Simulation summary

Crystal & Symmetry & Case & Functional & Remark & Result & lab value \\
\hline
monoclinic HfPtS$_2$Se$_2$ & C2/m & keeping the TiPtS$_2$Se$_2$ lattice & PBE+D3(BJ) & doubtful & density of electronic states g(E) within roughly 0.2 eV on either side of the Fermi level 0.116 states/eV per atom & - \\
orthorhombic GdLaRu$_4$Si$_4$ & Cmmm & +1% equibiaxial strain in (010) & PBE & - & net magnetization 0.71 μB per atom & - \\
trigonal ZrSSe & P3m1 & - & PBE+D3(BJ) & - & cell parameter a 3.686 angstrom; unit-cell parameter c 5.887 angstrom; crystal density 4.850 g/cm^3; average nearest-neighbor distance 2.598 angstrom & - \\
Ta4WC5 & I4/m & +4.5% uniaxial strain along [001] & PET-OMAD-S (machine-learned potential) & - & strain energy 33.90 meV per atom; uniaxial stress (+ tensile, − compressive) 20.96 GPa & - \\
TiCo2Al2 & I4/mmm & -1% biaxial strain in the (001) plane & PBE & - & cell volume per atom 13.3 Å^3/atom & - \\
InAl2N3 & P63mc & - & HSE06@PBE & - & computed direct band gap 2.444 eV & - \\
monoclinic ordered Ga$_{0.5}$Sc$_{0.5}$N & Cm & keeping the GaAlN$_2$ lattice & PBE & doubtful & hole eff. mass (directional harmonic avg.) 1.736 m_0 & - \\
cubic perovskite PbZrO$_3$ & - & pressurized to 8 GPa & PBE & - & cell volume per atom 14.0 Å^3/atom & PbZrO3 (Pbam) at ambient pressure: volume 14.27 Å³/atom (100 K, diffraction) \\